{"formula": "half-Heusler MgAuSn", "sg": "F-43m", "xc": "RPA@r2SCAN", "formation energy [eV/atom]": -0.43}
{"formula": "Zn2LaP2", "sg": "I4/mmm", "case": "on the lattice of LaCu2P2", "xc": "LDA", "density of states within about 0.2 eV of the Fermi level [states/eV per atom]": 0.345}
{"formula": "Zn2Pd2MgBa", "sg": "P-3m1", "case": "+1% biaxial strain in the (11-20) plane, other dimensions held", "xc": "PBEsol", "density of states within about 0.2 eV of the Fermi level [states/eV per atom]": 0.422, "energy relative to the unstrained cell [meV/atom]": 1.668, "mean in-plane stress, positive in tension [GPa]": 1.213}
{"formula": "KTlLi3I5", "sg": "Cm", "xc": "r2SCAN", "formation energy [eV/atom]": -1.43}
{"formula": "CuInSn", "sg": "F-43m", "xc": "WC", "volume [Å³/atom]": 21.5}
{"formula": "ordered Y2Al0.5Ga0.5N3", "sg": "C2/m", "xc": "optB88-vdW", "remark": "doubtful: the cell and its end members may not have kept one structure", "energy of mixing from Y2AlN3 and Y2GaN3 in the Immm structure [meV/atom]": -7.730}
{"formula": "Sn2Nb", "sg": "I4/mcm", "xc": "rSCAN", "calculated band gap [eV]": 0.00, "observed": "Sn2Nb (Fddd): band gap 0 eV (a metal, no gap)"}
{"formula": "Sc5Al3N8", "sg": "Pmmm", "xc": "HSE06", "density [g/cm³]": 4.219, "mean distance to the nearest neighbour [Å]": 2.122, "lattice constant a [Å]": 3.073, "lattice constant b [Å]": 6.140, "lattice constant c [Å]": 8.715, "mean distance from the Al site to its 6 nearest neighbours [Å]": 2.151}
{"formula": "HfNiRhIn", "sg": "F-43m", "xc": "SevenNet-0 (machine-learned potential)", "lowest optical phonon at the zone centre (negative if imaginary) [cm⁻¹]": 64.63}
{"formula": "K3YLu2Te6", "sg": "C2/m", "xc": "PBEsol", "bulk modulus [GPa]": 31}
{"formula": "ordered RbIBr0.5Cl0.5", "sg": "Cm", "case": "+1.12% shear strain between [001] and [010]", "xc": "HSE06", "calculated band gap [eV]": 2.96}
{"formula": "Pt3Rb2Se4", "sg": "Fmmm", "xc": "rSCAN", "remark": "doubtful: it includes the strain energy of another functional's geometry", "formation energy [eV/atom]": -0.78}